Computed values

Formula, Symmetry, System, Functional, Result, experiment
ordered Ga0.25Al0.75As, Cm, "Cm configuration, 46% heteroatomic pairs", GGA-PBEsol, volume 22.9 A^3/atom, -
ordered In0.75Ga0.25Se0.5S0.5, P3m1, +1.5% isotropic strain within the (0001) plane, HSE06@PBE, calculated min. direct gap 0.997 eV, -
PtCoNi2Si4, Pm, -, r²SCAN, average DOS within approximately ±0.2 eV of the Fermi level 0.255 states/eV per atom, -
cubic PbHfO3, Pm-3m, "at 4 GPa, started as Pm-3m", GGA-PBEsol, calculated VBM–CBM gap 2.40 eV, "PbHfO3 (perovskite, Pbam) at ambient pressure: band gap = 3.4 eV (optical measurement)"
Y2CuO4, I4/mmm, -, GGA-PBE, volume 12.6 A^3/atom, -
Sn2GePb5, Pmm2, +2% biaxial strain in the (001) plane, MACE-MPA-0 (machine-learned potential), strain energy per atom 2.145 meV per atom; average in-plane stress (tensile positive) 0.450 GPa, -
CoBi2GeO6, R3, -, r²SCAN, total magnetic moment per atom 0.30 μB/atom, -
Ge11C, P3m1, +1.6% biaxial strain in the (0001) plane, r²SCAN, volume 21.7 A^3/atom, -
Y2O3, R-3c, -1.5% biaxial strain in the (0001) plane, PET-OMAD-S (machine-learned potential), strain energy per atom 6.875 meV per atom; average in-plane stress (tensile positive) -4.825 GPa, -
ordered In0.5Al1.5O3, Cm, +2.4% isotropic strain within the (010) plane, MACE-MPA-0 (machine-learned potential), strain energy per atom 12.61 meV per atom; average in-plane stress (tensile positive) 7.507 GPa, -
MnCoSb2As2, Pm, at a pressure of 4 GPa, r²SCAN, average DOS within approximately ±0.2 eV of the Fermi level 0.360 states/eV per atom; near-EF spin polarization -38.10 %; largest single-site spin moment (m_max) 2.445 Bohr magnetons, -
Tl3ClBr2, P-6m2, +1.12% shear strain between [0001] and [1-100], GGA-PBEsol, average nearest-neighbor distance 3.203 Å; minimum first-shell distance around Cl 3.151 Å; maximum first-shell Cl–neighbour separation r_max 3.187 Å, -